Relaxed structures from a DFT study of Pt on Ta's site in SrBi2Ta2O9 (Cmc21)

They can include metastable forms and reference structures, such as a clean host or a free molecule. Learned potentials proposed many of the starting structures, and made any amorphous part.

A periodic cell (Bi16O72PtSr8Ta15, charge -1), relaxed in r2SCAN with forces of up to 0.12 eV/Å left:
112
Lattice="0 0 -11.1166 0 11.1055 -5.5583 12.5713 -2.7764 0" pbc="T T T"
O 10.437 8.411 -15.528
O 1.7 8.353 -15.417
O 6.286 8.42 -15.119
O 8.626 4.544 -14.107
O 0.002 6.69 -14.083
O 3.951 7.32 -14.102
Ta 10.473 4.18 -14.018
Ta 2.104 6.942 -14.025
Sr 0.021 9.722 -14
Bi 5.009 3.96 -13.515
Bi 7.529 6.757 -13.53
Bi 5.01 9.547 -13.524
O 10.462 2.685 -12.751
O 10.417 8.233 -12.754
O 2.115 5.484 -12.718
O 1.689 2.74 -12.63
O 10.885 5.491 -12.626
O 1.699 8.279 -12.635
O 6.277 2.679 -12.322
O 6.263 5.451 -12.337
O 6.294 8.231 -12.34
O 8.62 1.008 -11.327
O 3.949 3.782 -11.332
O 0.003 4.405 -11.282
O 8.625 6.517 -11.333
O 12.562 7.183 -11.313
O 3.959 9.314 -11.327
Ta 2.108 9.744 -11.287
Sr 0.021 1.385 -11.194
Ta 10.466 1.378 -11.237
Ta 2.094 4.153 -11.222
Sr 0.021 6.942 -11.213
Ta 10.469 6.929 -11.242
Bi 7.505 -1.218 -10.77
Bi 7.498 4.326 -10.758
Bi 5.015 7.13 -10.752
Bi 4.899 1.562 -10.626
O 10.457 2.853 -9.964
O 10.451 8.403 -9.969
O 2.187 0.036 -9.93
O 2.12 5.636 -9.946
O 1.704 8.39 -9.86
O 10.867 0.046 -9.845
O 1.719 2.838 -9.846
O 10.877 5.6 -9.846
O 6.247 0.083 -9.55
O 6.257 5.645 -9.565
O 6.299 8.424 -9.556
O 6.257 2.854 -9.527
O 3.958 7.333 -8.552
O 12.535 -1.678 -8.497
Ta 10.45 -1.373 -8.456
O 8.613 -0.998 -8.529
Pt 2.004 1.41 -8.489
O 3.98 1.778 -8.531
Ta 10.473 4.185 -8.458
O 8.623 4.545 -8.539
O 0.003 6.7 -8.524
Ta 2.102 6.988 -8.465
Sr 0.011 4.174 -8.439
Sr 0.021 9.733 -8.449
Bi 7.511 1.215 -7.98
Bi 4.936 3.926 -7.96
Bi 7.518 6.729 -7.974
Bi 5.018 9.536 -7.968
O 10.46 2.691 -7.195
O 2.121 5.527 -7.153
O 10.46 8.242 -7.195
O 10.865 -0.055 -7.063
O 2.167 -0.05 -7.132
O 1.675 2.773 -7.074
O 10.886 5.498 -7.065
O 1.698 8.311 -7.074
O 6.263 -0.095 -6.772
O 6.276 2.676 -6.77
O 6.249 5.45 -6.764
O 6.294 8.225 -6.775
O 8.617 1.012 -5.77
O 3.948 3.771 -5.765
O 8.63 6.544 -5.776
O 3.956 9.326 -5.793
Sr 0.028 1.379 -5.694
Ta 10.466 1.377 -5.682
O 12.568 1.638 -5.748
Ta 2.088 4.133 -5.709
Sr 0.022 6.934 -5.666
Ta 10.473 6.932 -5.68
Ta 2.109 9.731 -5.655
O 0.002 9.972 -5.724
Bi 7.54 -1.203 -5.181
Bi 5.011 1.555 -5.2
Bi 7.514 4.335 -5.202
Bi 5.027 7.105 -5.204
O 2.104 0.052 -4.36
O 10.459 2.853 -4.408
O 2.116 5.598 -4.382
O 10.882 0.048 -4.296
O 1.689 2.82 -4.29
O 10.881 5.602 -4.288
O 6.264 0.099 -3.999
O 6.283 2.865 -4.001
O 6.267 5.647 -3.996
O 12.566 -1.631 -2.967
O 8.632 -1.002 -3.008
O 3.943 1.772 -2.994
Ta 10.478 -1.373 -2.903
Ta 2.092 1.404 -2.902
Sr 0.008 4.175 -2.884
Bi 7.508 1.231 -2.394
O 2.102 -0.046 -1.592
O 10.881 -0.059 -1.501
O 6.28 -0.129 -1.232

A periodic cell (Bi16O72PtSr8Ta15, charge +1, atomic moments summing to 1.8 μB), relaxed in r2SCAN with forces of up to 0.16 eV/Å left:
112
Lattice="0 0 -11.1166 0 11.1055 -5.5583 12.5713 -2.7764 0" pbc="T T T"
O 10.49 8.403 -15.502
O 1.712 8.353 -15.411
O 6.288 8.43 -15.109
O 8.627 4.527 -14.122
O 0.014 6.687 -14.078
O 3.96 7.32 -14.112
Ta 10.48 4.17 -14.013
Ta 2.106 6.947 -14.018
Sr 0.008 9.69 -14.003
Bi 5.016 3.997 -13.529
Bi 7.527 6.768 -13.522
Bi 5.016 9.544 -13.515
O 10.476 8.252 -12.751
O 10.476 2.687 -12.735
O 2.141 5.459 -12.73
O 1.699 2.725 -12.622
O 10.877 5.492 -12.629
O 1.713 8.265 -12.627
O 6.281 2.664 -12.335
O 6.271 5.45 -12.327
O 6.296 8.236 -12.332
O 8.624 1.006 -11.322
O 3.947 3.734 -11.317
O 0.022 4.386 -11.273
O 8.628 6.542 -11.325
O 3.959 9.316 -11.331
Ta 2.104 9.722 -11.254
O 0.014 9.96 -11.329
Sr 0.006 1.379 -11.235
Ta 10.464 1.372 -11.234
Ta 2.1 4.154 -11.236
Sr 0.013 6.931 -11.212
Ta 10.476 6.929 -11.239
Bi 7.49 -1.216 -10.778
Bi 5.053 1.576 -10.811
Bi 7.537 4.359 -10.729
Bi 5.012 7.138 -10.748
O 2.138 5.635 -9.956
O 10.463 8.395 -9.957
O 2.168 0.059 -9.939
O 10.475 2.839 -9.949
O 10.891 5.599 -9.857
O 1.714 8.395 -9.854
O 10.882 0.02 -9.838
O 1.683 2.823 -9.823
O 6.247 0.107 -9.558
O 6.3 8.423 -9.552
O 6.259 2.862 -9.536
O 6.26 5.648 -9.531
O 8.631 4.559 -8.563
Ta 10.392 -1.366 -8.459
O 8.58 -1.039 -8.516
O 0.076 1.099 -8.505
Pt 2.011 1.396 -8.486
O 3.842 1.742 -8.539
Ta 10.479 4.186 -8.456
O 0.016 6.716 -8.525
Ta 2.104 6.966 -8.46
O 3.961 7.343 -8.544
Sr 12.568 1.416 -8.439
Sr 0.017 9.732 -8.439
Bi 7.511 1.243 -7.97
Bi 7.544 6.794 -7.975
Bi 5 9.523 -7.977
Bi 5.054 4.068 -7.945
O 2.17 -0.064 -7.169
O 10.473 2.702 -7.185
O 2.125 5.5 -7.173
O 10.466 8.251 -7.177
O 10.884 -0.066 -7.084
O 1.663 2.727 -7.078
O 10.883 5.508 -7.065
O 1.71 8.297 -7.063
O 6.256 -0.083 -6.775
O 6.272 2.683 -6.786
O 6.276 5.474 -6.778
O 6.303 8.256 -6.771
O 8.624 1.01 -5.786
O 3.95 3.768 -5.81
O 0.015 4.389 -5.761
O 8.625 6.564 -5.76
O 3.958 9.322 -5.779
Sr 0.012 1.379 -5.655
Ta 10.471 1.373 -5.682
Ta 2.096 4.144 -5.691
Sr 0.015 6.926 -5.663
Ta 10.476 6.928 -5.673
Ta 2.107 9.71 -5.672
O 0.015 9.961 -5.717
Bi 7.529 -1.205 -5.194
Bi 5.016 1.571 -5.174
Bi 7.555 4.353 -5.156
Bi 5.005 7.133 -5.173
O 2.115 0.063 -4.379
O 10.475 2.833 -4.4
O 2.131 5.599 -4.395
O 10.873 0.038 -4.3
O 1.713 2.82 -4.29
O 10.878 5.586 -4.293
O 6.268 0.099 -3.99
O 6.296 2.877 -3.983
O 6.263 5.649 -3.989
O 8.621 -0.998 -2.983
O 0.002 1.152 -2.961
O 3.957 1.778 -2.985
Ta 10.472 -1.373 -2.897
Ta 2.103 1.402 -2.897
Sr 0.006 4.162 -2.882
Bi 7.541 1.203 -2.426
O 2.118 -0.067 -1.606
O 10.879 -0.053 -1.504
O 6.238 -0.069 -1.206

A periodic cell (Bi16O72PtSr8Ta15, charge +3), relaxed in r2SCAN with forces of up to 0.52 eV/Å left:
112
Lattice="0 0 -11.1166 0 11.1055 -5.5583 12.5713 -2.7764 0" pbc="T T T"
O 1.757 8.398 -15.378
O 10.66 8.358 -15.383
O 6.293 8.416 -15.139
O 12.557 3.945 -14.084
O 8.575 4.464 -14.089
O 3.968 7.299 -14.112
Ta 10.42 4.114 -13.992
Sr 12.463 6.69 -14.031
Ta 2.12 6.947 -14.029
Bi 5.022 4.027 -13.581
Bi 7.481 6.795 -13.546
Bi 4.984 9.56 -13.54
O 2.143 5.445 -12.755
O 10.486 2.678 -12.671
O 10.457 8.274 -12.707
O 1.727 2.716 -12.639
O 10.788 5.466 -12.616
O 1.698 8.226 -12.599
O 6.295 2.696 -12.348
O 6.233 5.487 -12.309
O 6.259 8.261 -12.345
O 3.854 9.544 -11.499
O 8.621 1.001 -11.294
Sr 0.007 1.377 -11.309
O 3.951 3.674 -11.341
Ta 2.099 4.177 -11.262
O 0.043 4.359 -11.265
O 8.594 6.6 -11.29
O 12.564 7.148 -11.339
Ta 10.449 1.331 -11.204
Sr 12.533 4.11 -11.213
Ta 10.448 6.925 -11.223
Ta 2.001 9.637 -11.17
Bi 7.413 -1.208 -10.861
Bi 5.13 1.699 -10.781
Bi 5.047 7.083 -10.757
Bi 7.613 4.428 -10.743
O 2.352 0.206 -10.062
O 2.175 5.649 -9.971
O 10.502 2.783 -9.886
O 1.601 2.86 -9.854
O 10.885 5.57 -9.862
O 10.476 8.348 -9.891
O 10.904 -0.072 -9.812
O 1.721 8.389 -9.809
O 6.221 0.158 -9.61
O 6.265 8.448 -9.582
O 6.361 2.948 -9.547
O 6.292 5.7 -9.548
O 4.007 2.111 -8.89
Pt 2.239 1.509 -8.6
O 8.642 4.576 -8.571
O 8.456 -1.104 -8.498
O 0.032 6.725 -8.505
O 3.965 7.348 -8.521
Ta 10.239 -1.389 -8.44
Sr 12.562 1.431 -8.437
Ta 10.481 4.187 -8.444
Ta 2.115 6.923 -8.415
Sr 12.556 6.958 -8.396
Bi 7.508 1.29 -7.955
Bi 7.563 6.865 -7.971
Bi 4.943 9.519 -8.012
O 0.633 0.563 -7.892
Bi 5.093 4.118 -7.944
O 1.891 -0.052 -7.32
O 2.137 5.483 -7.165
O 10.932 -0.124 -7.134
O 1.785 2.745 -7.133
O 10.488 2.725 -7.138
O 10.873 5.538 -7.052
O 10.495 8.29 -7.102
O 1.723 8.282 -7.041
O 6.24 -0.063 -6.808
O 6.306 2.724 -6.777
O 6.323 5.537 -6.765
O 6.296 8.309 -6.804
O 8.646 0.976 -5.857
O 3.986 3.813 -5.774
O 0.013 4.336 -5.779
O 3.97 9.286 -5.803
Ta 10.487 1.35 -5.69
Ta 2.123 4.119 -5.687
O 8.617 6.672 -5.721
Sr 0.008 6.905 -5.656
Ta 2.127 9.711 -5.683
O 0.059 9.949 -5.662
Sr 12.563 -1.391 -5.572
Ta 10.469 6.927 -5.649
Bi 7.5 -1.209 -5.24
Bi 5.009 1.572 -5.179
Bi 7.56 4.361 -5.151
Bi 5.001 7.133 -5.204
O 2.053 0.085 -4.441
O 2.093 5.61 -4.409
O 10.842 -0.001 -4.306
O 10.457 2.745 -4.348
O 1.722 2.815 -4.298
O 10.786 5.511 -4.318
O 6.271 0.11 -4.016
O 6.316 2.866 -3.987
O 6.245 5.633 -3.975
O 3.966 1.759 -3.018
Ta 10.444 -1.373 -2.881
O 8.594 -1.016 -2.944
O -0.001 1.167 -2.924
Ta 2.111 1.397 -2.901
Sr 12.57 1.385 -2.889
Bi 7.519 1.203 -2.467
O 2.122 -0.112 -1.662
O 10.864 -0.039 -1.5
O 6.153 -0.001 -1.213

A periodic cell (Bi16O72PtSr8Ta15, charge +3, atomic moments summing to 1.8 μB), relaxed in r2SCAN with forces of up to 0.35 eV/Å left:
112
Lattice="0 0 -11.1166 0 11.1055 -5.5583 12.5713 -2.7764 0" pbc="T T T"
O 1.755 8.402 -15.378
O 10.66 8.36 -15.382
O 6.299 8.402 -15.143
O 12.554 3.951 -14.081
O 8.575 4.464 -14.099
O 3.967 7.298 -14.115
Ta 10.421 4.115 -13.993
Sr 12.454 6.697 -14.033
Ta 2.12 6.966 -14.032
Bi 5.043 4.019 -13.587
Bi 5.002 9.568 -13.558
Bi 7.482 6.799 -13.549
O 10.49 2.684 -12.664
O 2.129 5.461 -12.739
O 10.466 8.277 -12.704
O 1.747 2.72 -12.624
O 10.785 5.471 -12.616
O 1.696 8.242 -12.603
O 6.324 2.705 -12.371
O 6.258 8.263 -12.351
O 6.233 5.491 -12.31
O 3.848 9.566 -11.516
Sr 12.565 -1.402 -11.326
O 8.62 0.999 -11.289
O 3.938 3.718 -11.261
Ta 2.104 4.202 -11.269
O 0.037 4.341 -11.251
O 8.59 6.606 -11.289
O -0.001 9.932 -11.346
Ta 10.448 1.333 -11.2
Sr 12.529 4.114 -11.21
Ta 10.439 6.923 -11.223
Ta 2 9.643 -11.165
Bi 7.442 -1.225 -10.866
Bi 5.114 1.625 -10.854
Bi 7.587 4.387 -10.753
Bi 5.047 7.078 -10.766
O 2.347 0.199 -10.053
O 10.502 2.784 -9.882
O 2.134 5.642 -9.948
O 10.883 5.575 -9.863
O 10.49 8.348 -9.889
O 10.902 -0.072 -9.81
O 1.584 2.839 -9.823
O 1.728 8.393 -9.811
O 6.242 0.126 -9.611
O 6.332 2.909 -9.566
O 6.273 8.437 -9.588
O 6.276 5.676 -9.549
O 4.044 1.947 -8.698
Pt 2.245 1.533 -8.583
O 8.633 4.567 -8.575
O 8.46 -1.113 -8.482
O 0.023 6.745 -8.498
O 3.965 7.337 -8.527
Ta 10.242 -1.387 -8.433
Sr 12.548 1.458 -8.427
Ta 10.473 4.193 -8.444
Ta 2.115 6.936 -8.402
Sr 12.554 6.961 -8.393
Bi 7.504 1.285 -7.997
Bi 5.11 4.118 -7.967
Bi 7.562 6.85 -7.986
Bi 4.963 9.518 -8.015
O 0.608 0.59 -7.909
O 1.86 -0.011 -7.33
O 10.933 -0.117 -7.131
O 10.49 2.732 -7.134
O 1.763 2.773 -7.13
O 2.123 5.505 -7.145
O 10.86 5.545 -7.053
O 10.497 8.297 -7.098
O 1.726 8.293 -7.041
O 6.24 -0.056 -6.819
O 6.308 2.721 -6.8
O 6.317 5.52 -6.78
O 6.296 8.289 -6.805
O 8.646 0.973 -5.855
O 3.984 3.822 -5.792
O 0.014 4.341 -5.768
O 3.974 9.297 -5.802
Ta 10.481 1.355 -5.689
Ta 2.129 4.135 -5.675
O 8.612 6.673 -5.724
Sr 0.005 6.914 -5.658
Ta 2.131 9.731 -5.676
O 0.057 9.948 -5.669
Sr 12.558 -1.381 -5.563
Ta 10.462 6.929 -5.649
Bi 7.505 -1.207 -5.256
Bi 5.02 1.567 -5.194
Bi 7.564 4.357 -5.159
Bi 4.999 7.13 -5.205
O 2.053 0.096 -4.443
O 2.093 5.615 -4.392
O 10.843 0.004 -4.303
O 10.454 2.747 -4.344
O 1.732 2.824 -4.29
O 10.785 5.515 -4.317
O 6.279 0.114 -4.033
O 6.316 2.87 -4.006
O 6.244 5.623 -3.977
O 8.594 -1.028 -2.964
O 3.976 1.749 -3.016
Ta 10.442 -1.372 -2.886
O 0.006 1.178 -2.917
Ta 2.121 1.403 -2.898
Sr 12.567 1.388 -2.888
Bi 7.54 1.204 -2.484
O 2.122 -0.103 -1.659
O 10.854 -0.035 -1.504
O 6.214 -0.042 -1.248

A periodic cell (Bi16O72PtSr8Ta15, charge -3), relaxed in r2SCAN with forces of up to 0.17 eV/Å left:
112
Lattice="0 0 -11.1166 0 11.1055 -5.5583 12.5713 -2.7764 0" pbc="T T T"
O 10.13 8.404 -15.582
O 1.692 8.349 -15.424
O 6.303 8.359 -15.146
O 12.562 3.932 -14.103
O 3.937 7.327 -14.075
Ta 10.467 4.188 -14.005
O 8.626 4.536 -14.014
Ta 2.094 6.936 -14.027
Sr 0.038 9.728 -14.012
Bi 7.518 6.775 -13.583
Bi 5.013 3.962 -13.506
Bi 4.977 9.5 -13.5
O 10.511 2.697 -12.745
O 2.058 5.498 -12.715
O 10.213 8.247 -12.712
O 1.708 2.745 -12.622
O 10.891 5.515 -12.615
O 1.665 8.277 -12.634
O 6.273 5.451 -12.37
O 6.283 8.189 -12.357
O 6.269 2.67 -12.321
O 8.606 1.013 -11.361
O 3.969 3.874 -11.358
O 12.547 7.249 -11.367
O 3.937 9.267 -11.351
O 8.617 6.55 -11.28
Ta 2.092 9.747 -11.302
Ta 10.443 1.378 -11.212
Ta 2.11 4.152 -11.201
O 0 4.37 -11.227
Sr 0.006 6.915 -11.214
Ta 10.458 6.94 -11.233
Sr 0.029 1.423 -11.111
Bi 7.583 -1.283 -10.776
Bi 7.578 4.372 -10.834
Bi 5.01 7.097 -10.748
Bi 4.968 1.575 -10.548
O 10.423 2.889 -9.986
O 10.489 8.413 -9.958
O 2.276 0.009 -9.923
O 2.105 5.651 -9.946
O 1.644 8.393 -9.855
O 10.772 0.095 -9.812
O 1.839 2.845 -9.835
O 10.904 5.615 -9.84
O 6.229 -0.018 -9.71
O 6.385 2.984 -9.643
O 6.309 5.679 -9.609
O 6.265 8.449 -9.585
O 12.169 -1.806 -8.679
O 8.457 -1.006 -8.67
O 3.926 7.328 -8.57
Pt 2.142 1.4 -8.478
O 12.554 3.869 -8.537
O 8.641 4.601 -8.545
Ta 2.073 7.001 -8.468
Ta 10.341 -1.391 -8.419
Sr 0.013 4.12 -8.433
Ta 10.48 4.19 -8.446
Sr 0.004 9.764 -8.435
O 4.953 1.604 -8.253
Bi 7.213 1.22 -8.062
Bi 7.549 6.739 -8.02
Bi 5.017 9.565 -7.986
Bi 5.015 3.875 -7.92
O 10.429 2.691 -7.184
O 10.5 8.238 -7.213
O 2.22 -0.069 -7.122
O 1.733 2.772 -7.063
O 2.098 5.546 -7.14
O 10.926 5.492 -7.068
O 1.637 8.319 -7.08
O 10.795 -0.068 -7.039
O 6.277 5.467 -6.791
O 6.259 8.199 -6.82
O 6.234 -0.184 -6.69
O 6.419 2.839 -6.582
O 8.627 6.502 -5.894
O 12.562 1.619 -5.756
O 3.963 3.805 -5.76
O 3.94 9.283 -5.826
Sr 0.037 1.417 -5.708
Ta 10.411 1.382 -5.673
Ta 2.086 4.13 -5.726
Sr 0.007 6.921 -5.657
Ta 10.446 6.964 -5.668
O 8.597 0.997 -5.64
O 12.542 7.247 -5.647
Ta 2.114 9.74 -5.643
Bi 5.04 7.086 -5.263
Bi 7.553 -1.211 -5.19
Bi 5.044 1.569 -5.173
Bi 7.545 4.319 -5.219
O 2.098 0.043 -4.354
O 10.448 2.872 -4.405
O 2.103 5.597 -4.37
O 10.896 0.064 -4.276
O 1.699 2.826 -4.286
O 10.839 5.621 -4.279
O 6.268 0.09 -4.002
O 6.27 5.635 -4.024
O 6.315 2.859 -3.943
O 8.643 -1.025 -2.989
O 0.013 1.169 -2.979
O 3.943 1.754 -3.015
Ta 10.487 -1.355 -2.896
Ta 2.085 1.407 -2.9
Sr 0.014 4.183 -2.874
Bi 7.492 1.239 -2.4
O 2.082 -0.044 -1.585
O 10.892 -0.058 -1.483
O 6.256 -0.119 -1.277

A periodic cell (Bi16O72PtSr8Ta15, charge -2, atomic moments summing to 1 μB), relaxed in r2SCAN with forces of up to 0.24 eV/Å left:
112
Lattice="0 0 -11.1166 0 11.1055 -5.5583 12.5713 -2.7764 0" pbc="T T T"
O 10.268 8.426 -15.568
O 1.694 8.349 -15.416
O 6.289 8.411 -15.127
O 12.565 3.917 -14.088
O 8.627 4.555 -14.077
O 3.948 7.322 -14.085
Ta 10.472 4.183 -14.013
Ta 2.105 6.935 -14.024
Sr 0.04 9.722 -13.994
Bi 5.024 3.97 -13.52
Bi 7.538 6.756 -13.538
Bi 5.008 9.536 -13.521
O 10.473 2.682 -12.762
O 10.295 8.215 -12.753
O 2.087 5.481 -12.721
O 1.696 2.734 -12.618
O 10.886 5.492 -12.614
O 1.686 8.266 -12.623
O 6.301 2.699 -12.338
O 6.269 5.459 -12.343
O 6.296 8.228 -12.341
O 8.61 1.017 -11.348
O 12.564 1.615 -11.265
O 3.967 3.824 -11.332
O 8.621 6.524 -11.312
O 12.544 7.207 -11.338
O 3.956 9.298 -11.326
Ta 2.108 9.735 -11.284
Ta 10.458 1.379 -11.225
Ta 2.109 4.146 -11.208
Sr 0.014 6.926 -11.211
Ta 10.466 6.929 -11.236
Sr 0.023 1.406 -11.145
Bi 7.545 4.339 -10.78
Bi 5.031 7.115 -10.751
Bi 7.539 -1.217 -10.749
Bi 4.933 1.581 -10.576
O 10.431 2.878 -9.984
O 2.112 5.644 -9.95
O 10.465 8.416 -9.978
O 2.229 0.011 -9.926
O 10.812 0.075 -9.829
O 1.763 2.846 -9.84
O 10.888 5.609 -9.835
O 1.667 8.387 -9.849
O 6.257 0.082 -9.571
O 6.357 2.891 -9.563
O 6.29 5.657 -9.581
O 6.294 8.432 -9.56
O 12.334 -1.733 -8.577
O 8.54 -0.958 -8.568
O 3.941 7.332 -8.555
Pt 2.057 1.395 -8.467
O 4.245 1.811 -8.494
O 12.56 3.889 -8.531
O 8.635 4.57 -8.534
Ta 2.09 6.988 -8.462
Ta 10.415 -1.398 -8.439
Sr 0.01 4.138 -8.433
Ta 10.482 4.185 -8.449
Sr 0.016 9.748 -8.436
Bi 7.525 1.185 -7.992
Bi 4.971 3.877 -7.985
Bi 7.541 6.729 -7.986
Bi 5.023 9.549 -7.969
O 10.439 2.675 -7.204
O 10.464 8.223 -7.217
O 2.172 -0.082 -7.118
O 2.104 5.528 -7.148
O 10.909 5.487 -7.058
O 1.661 8.307 -7.074
O 10.825 -0.075 -7.044
O 1.669 2.77 -7.047
O 6.261 -0.096 -6.77
O 6.271 5.466 -6.758
O 6.288 8.215 -6.789
O 6.339 2.711 -6.739
O 3.952 3.78 -5.771
O 8.634 6.507 -5.817
O 3.951 9.302 -5.812
O 8.612 1.006 -5.749
Sr 0.034 1.39 -5.691
Ta 10.46 1.38 -5.676
O 12.551 1.635 -5.747
Ta 2.094 4.124 -5.715
Sr 0.021 6.927 -5.654
Ta 10.464 6.944 -5.672
O 12.556 7.228 -5.688
Ta 2.114 9.733 -5.649
Bi 7.538 -1.204 -5.181
Bi 5.029 1.566 -5.231
Bi 7.52 4.323 -5.236
Bi 5.048 7.092 -5.232
O 2.092 0.046 -4.353
O 10.442 2.872 -4.418
O 2.104 5.599 -4.377
O 10.882 0.062 -4.279
O 1.687 2.826 -4.279
O 10.874 5.621 -4.276
O 6.262 0.104 -4.012
O 6.286 2.866 -4.003
O 6.281 5.64 -4.002
O 12.566 -1.621 -2.969
O 8.635 -1.013 -3.016
O 3.942 1.768 -3.007
Ta 10.483 -1.371 -2.897
Ta 2.096 1.403 -2.899
Sr 0.014 4.174 -2.869
Bi 7.51 1.235 -2.398
O 2.094 -0.051 -1.591
O 10.877 -0.069 -1.488
O 6.287 -0.129 -1.247

A periodic cell (Bi16O72PtSr8Ta15, atomic moments summing to 0.9 μB), relaxed in r2SCAN with forces of up to 0.13 eV/Å left:
112
Lattice="0 0 -11.1166 0 11.1055 -5.5583 12.5713 -2.7764 0" pbc="T T T"
O 10.456 8.408 -15.517
O 1.702 8.347 -15.417
O 6.282 8.425 -15.112
O 8.62 4.535 -14.114
O 0.002 6.689 -14.079
O 3.952 7.318 -14.108
Ta 10.473 4.175 -14.015
Ta 2.101 6.942 -14.022
Sr 0.014 9.71 -14.005
Bi 5.011 3.977 -13.526
Bi 7.529 6.759 -13.52
Bi 5.01 9.539 -13.522
O 10.443 8.241 -12.755
O 10.463 2.685 -12.744
O 2.123 5.476 -12.716
O 1.689 2.736 -12.629
O 10.876 5.492 -12.628
O 1.702 8.276 -12.635
O 6.277 2.671 -12.328
O 6.264 5.447 -12.332
O 6.29 8.232 -12.336
O 8.618 1.004 -11.322
O 3.942 3.755 -11.328
O 0.006 4.396 -11.279
O 8.621 6.532 -11.33
O 12.567 7.182 -11.319
O 3.954 9.314 -11.324
Ta 2.102 9.733 -11.272
Sr 0.011 1.377 -11.213
Ta 10.463 1.374 -11.235
Ta 2.091 4.151 -11.227
Sr 0.013 6.937 -11.213
Ta 10.469 6.929 -11.241
Bi 7.493 -1.214 -10.772
Bi 4.976 1.569 -10.752
Bi 7.509 4.335 -10.747
Bi 5.007 7.133 -10.749
O 10.463 2.846 -9.957
O 10.453 8.4 -9.966
O 2.175 0.036 -9.923
O 2.121 5.63 -9.944
O 10.876 5.599 -9.852
O 1.705 8.39 -9.861
O 10.875 0.033 -9.842
O 1.696 2.823 -9.838
O 6.299 8.418 -9.554
O 6.238 0.095 -9.55
O 6.247 2.854 -9.536
O 6.247 5.636 -9.544
O 3.956 7.336 -8.551
Ta 10.424 -1.368 -8.458
O 8.6 -1.013 -8.521
O 0.019 1.099 -8.5
Pt 2.007 1.405 -8.483
O 3.894 1.787 -8.514
Ta 10.469 4.186 -8.458
O 8.62 4.551 -8.548
O 0.005 6.711 -8.523
Ta 2.098 6.98 -8.462
Sr 0.002 4.185 -8.438
Sr 0.015 9.732 -8.446
Bi 7.517 1.222 -7.979
Bi 7.531 6.758 -7.979
Bi 5.01 9.526 -7.97
Bi 5.011 4.002 -7.941
O 10.464 2.697 -7.191
O 2.119 5.524 -7.155
O 10.459 8.246 -7.188
O 10.875 -0.059 -7.076
O 2.163 -0.05 -7.144
O 1.66 2.762 -7.078
O 10.879 5.503 -7.067
O 1.703 8.311 -7.072
O 6.256 -0.089 -6.776
O 6.282 2.677 -6.774
O 6.258 5.451 -6.779
O 6.296 8.232 -6.772
O 8.62 1.005 -5.783
O 3.953 3.78 -5.786
O 8.622 6.551 -5.775
O 3.955 9.324 -5.787
Sr 0.021 1.381 -5.682
Ta 10.468 1.375 -5.684
Ta 2.092 4.138 -5.702
O 0.002 4.406 -5.75
Sr 0.015 6.932 -5.668
Ta 10.47 6.93 -5.679
Ta 2.106 9.723 -5.66
O 0.002 9.963 -5.72
Bi 7.538 -1.205 -5.189
Bi 5.016 1.561 -5.188
Bi 7.539 4.34 -5.173
Bi 5.011 7.121 -5.185
O 2.106 0.052 -4.363
O 10.458 2.844 -4.404
O 2.119 5.593 -4.382
O 10.876 0.044 -4.299
O 1.703 2.817 -4.293
O 10.871 5.594 -4.291
O 6.265 0.097 -3.999
O 6.291 2.869 -3.99
O 6.265 5.649 -3.997
O 12.566 -1.626 -2.965
O 8.624 -0.999 -3.002
O 3.949 1.774 -2.986
Ta 10.474 -1.373 -2.902
Ta 2.095 1.404 -2.9
Sr 0.006 4.168 -2.886
Bi 7.525 1.213 -2.41
O 2.104 -0.049 -1.59
O 10.874 -0.056 -1.504
O 6.262 -0.106 -1.224
